Simulation summary

[GGA-PBE] Lu3V8Ru3Ga (Pm-3m): net moment = 0.00 μB/atom
[r²SCAN] Ti4Pt3NiGe4 (R3m): lattice constant a = 4.154 Å, lattice constant c = 40.73 Å, density = 9.216 g/cm³, mean distance to the nearest neighbour = 2.512 Å, shortest distance from Ni to its first shell of neighbours = 2.407 Å, longest distance from Ni to its first shell of neighbours = 2.515 Å
[GGA-PBE] Ag2LiCl2Br (P3m1), (0001) biaxial strain, ε = +1.5%: volume = 22.1 Å³/atom
[GFN1-xTB (tight binding)] SnGeSi4 (Imm2), (001) biaxial strain, ε = +1.5%: volume = 24.2 Å³/atom
[GGA-PBEsol] ordered Sn0.5Ge0.5 (R-3m), (0001) biaxial strain, ε = +3%: lattice constant a = 4.453 Å, lattice constant c = 20.88 Å, density = 5.318 g/cm³, mean distance to the nearest neighbour = 2.585 Å, shortest distance from Ge to its first shell of neighbours = 2.471 Å, longest distance from Ge to its first shell of neighbours = 2.700 Å
[GGA-PBE] BiSbSe3, 2D sheet, +2.25% equibiaxial in-plane strain: calculated smallest direct gap = 0.998 eV
[r²SCAN] Mn2RuCo (Pmmm): net moment = 1.87 μB/atom
[rev-vdW-DF2] P4S5 (P21/m), +5.4% shear strain between [100] and [010] (remark: doubtful): hole mass (harmonic mean over directions) = 1.260 m_e
[GGA-PBEsol] lanthanum copper oxysulfide (P4/nmm), uniaxial strain ∥ [110]: -1.5%: mean transverse strain = 0.515 %
[GGA-PBEsol] barium tin oxide (Imma): longest distance from Sn to its first shell of neighbours = 2.066 Å
[PET-OMAD-S (machine-learned potential)] Ag3Cu3Sn2 (Pm), (001) biaxial strain, ε = -3%: energy relative to the unstrained cell = 8.339 meV/atom, mean in-plane stress, positive in tension = -2.639 GPa
[GGA-PBE] GeSb2Se2Te2 (R-3m), under an applied pressure of 3 GPa: calculated band gap = 0.00 eV
[WC] RbGaCuAs2 (P-4m2), under an applied pressure of 8 GPa: calculated band gap = 0.00 eV
[SevenNet-l3i5 (machine-learned potential)] AgCuIn4 (I422), (110) biaxial strain, ε = -2%: volume = 21.7 Å³/atom
[SevenNet-0 (machine-learned potential)] RuNiCuAl (P4mm), uniaxial strain ∥ [001]: -2% (remark: doubtful: it relaxed to a cell whose proportions differ from the given one's by over 8%): energy relative to the unstrained cell = 0.781 meV/atom, uniaxial stress, positive in tension = -0.890 GPa
[GGA-PBEsol] ordered Zr0.25Ti0.75O2 (Immm), (001) biaxial strain, ε = +2%: mean electron mass = 1.00 m_e
[r2SCAN+D4] ordered AlSe0.75S0.25 (P3m1): mean electron mass = 0.49 m_e
[GGA-PBEsol] NbSi3C2Ge2 (Amm2), under an applied pressure of 2.5 GPa: lattice constant a = 3.649 Å, lattice constant b = 6.077 Å, lattice constant c = 11.03 Å, density = 4.704 g/cm³, mean distance to the nearest neighbour = 2.023 Å, shortest distance from Ge to its first shell of neighbours = 2.376 Å
[r²SCAN] B2 caesium bromide, under an applied pressure of 4 GPa: volume = 34.2 Å³/atom
[r²SCAN] RbLi7Mn2O6 (C2/m): largest spin moment on one atom = 4.300 μB
[GGA-PBE] CoCu5Sn6 (P-3m1), uniaxial strain ∥ [1-100]: +2%: density of states within about 0.4 eV of the Fermi level = 0.466 states/eV per atom, energy relative to the unstrained cell = 1.654 meV/atom, uniaxial stress, positive in tension = 1.412 GPa
[GGA-PBE] jacutingaite-type Pd2HgSe3: density = 8.237 g/cm³, mean distance to the nearest neighbour = 2.560 Å, lattice constant a = 7.473 Å, lattice constant c = 5.422 Å, mean distance from the Pd site to its first shell of neighbours = 2.514 Å; vs measured: a = 7.31, c = 5.283 Å (powder diffraction)
[GGA-PBE] Ni2MnIn (Fm-3m): energy of formation = -0.10 eV/atom; vs measured: formation enthalpy -0.254 eV per atom (give or take 0.021, by direct reaction calorimetry)
[PET-OMat-S+D3(BJ) (machine-learned potential)] alpha-mercuric sulfide: volume = 23.7 Å³/atom; vs measured: volume 23.55 Å³/atom (diffraction)
[r²SCAN] SnHgSeTe (Pmm2), +1.5% uniaxial strain along [010]: density of states within about 0.2 eV of the Fermi level = 0.186 states/eV per atom, mean Fermi velocity = 7.066 10⁵ m/s, energy relative to the unstrained cell = 1.565 meV/atom, uniaxial stress, positive in tension = 1.223 GPa
[GGA-PBEsol] cubic trivanadium silicide: density of states within about 0.2 eV of the Fermi level = 1.520 states/eV per atom
[optB88-vdW] Ti2SSe2Te (P3m1), (0001) biaxial strain, ε = -3%: density of states within about 0.2 eV of the Fermi level = 0.658 states/eV per atom
[SCAN] RuSi2 (P6/mmm) (remark: doubtful: it includes the strain energy of another functional's geometry): energy relative to the fluorite structure = 575.7 meV/atom
[GGA-PBE] K4CrPtF12 (R-3m), (0001) biaxial strain, ε = +0.5% (remark: doubtful): density of states within about 0.4 eV of the Fermi level = 0.218 states/eV per atom, spin polarisation near the Fermi level = 97.59 %
[DFT-LDA] AuCrO2 (C2/m): calculated band gap = 0.29 eV
[AM05] GaH2F (P4/mmm) (remark: without LO-TO splitting): top optical phonon = 1714 cm-1
[GGA-PBEsol] Sr2HfTiO6 (P4/mmm), P4/mmm ordering, 33% unlike pairs: volume = 12.8 Å³/atom